rhombohedral diantimony tritelluride [R-3m]; HSE06+D3(BJ) (remark: doubtful: the step to a band edge, which was taken from another method's bands, may not hold here); theoretical energy gap 0.00 eV [experiment: band gap = 0.2 eV (layered quintuple-layer structure, scanning tunneling spectroscopy)]
orthorhombic Al2N4ScY [Pmm2]; SCAN; theoretical energy gap 1.23 eV
tetragonal HfO6Sr2Zr [I4/m]; PBE; effective mass of electrons 0.68 m_0
rhombohedral GaN4ScY2 [R-3m]; r2SCAN; ΔH_f -1.53 eV atom⁻¹
orthorhombic Ge2TiW [Pmm2], Ga incorporated on the Ge sublattice (next to 6 Ge, 2 Ti and 4 W), x_Ga = 25%; optB86b-vdW; density of states N(E) averaged over approximately E_F ± 0.4 eV 0.530 states/eV per atom
Mo3NiB3 [Cmcm]; r2SCAN; density of states N(E) averaged over approximately E_F ± 0.4 eV 0.366 states/eV per atom
CaF2-type nickel disilicide(111), t_film = 12.5 Å; LDA; density of states N(E) averaged over approximately E_F ± 0.2 eV 0.319 states/eV per atom
trigonal Cd3MgSe2Te2 [P3m1]; SevenNet-0 (machine-learned potential); elastic stiffness c44 10.25 GPa; polycrystalline Poisson's ratio ν (Hill average) 0.369; isotropic aggregate V_P 3.257 km/s; shear sound speed (polycrystalline) 1.482 km/s; elastic-constant Debye temperature T_D 156.3 K